cotunnite-type PbBr2 (Pnma)
functional: revPBE
calculated bandgap energy: 2.8 eV
experimental value: band gap 4.1 eV (8 K, two-photon excitation spectroscopy)

rock salt NdN
functional: AM05
remark: 4f levels left out
calculated bandgap energy: 0.0 eV

CsBi<sub>3</sub>Se<sub>5</sub> (Pnma, orthorhombic)
functional: HSEsol
calculated bandgap energy: 1.4 eV

Na<sub>7</sub>Co<sub>2</sub>O<sub>6</sub> (C2/c, monoclinic)
functional: MS2
calculated bandgap energy: 0.0 eV

thortveitite-type Mn2P2O7 (C2/m)
functional: revPBE
calculated bandgap energy: 2.8 eV

cubic GaMo<sub>4</sub>S<sub>8</sub>
functional: r2SCAN+D3
calculated bandgap energy: 0.3 eV

inverse spinel NiFe<sub>2</sub>O<sub>4</sub> (Imma, orthorhombic)
functional: PBE0
calculated bandgap energy: 3.4 eV

Si
functional: PBE0
calculated bandgap energy: 1.8 eV
experimental value: band gap 1.12 eV (diamond cubic, 300 K, absorptance spectroscopy with Tauc analysis)

CsSmCdSe<sub>3</sub> (Cmcm, orthorhombic), geometry: r2SCAN-rVV10
functional: an optimally tuned hybrid
remark: 4f levels left out
calculated bandgap energy: 3.8 eV
experimental value: band gap 2.45 eV (single crystal, (001) face)

RbPb2Br5 (I4/mcm), on the r2SCAN+rVV10 structure
functional: HSE06 with spin-orbit coupling
calculated bandgap energy: 3.2 eV
experimental value: optical gap 3.42 eV (polarized optical absorption edge)

Tl2Hg3Te4 (C2/c), on the r2SCAN+rVV10 structure
functional: DD-RSH-CAM with spin-orbit coupling
calculated bandgap energy: 1.2 eV
experimental value: optical gap 0.9 eV (at an unstated temperature)

LiSrBO<sub>3</sub> (P2<sub>1</sub>/c, monoclinic)
functional: PBE
calculated bandgap energy: 4.4 eV
experimental value: LiSrBO3 (P21/c): optical gap 5.81 eV (powder, Gd-doped phosphor study, sol-gel, diffuse reflectance)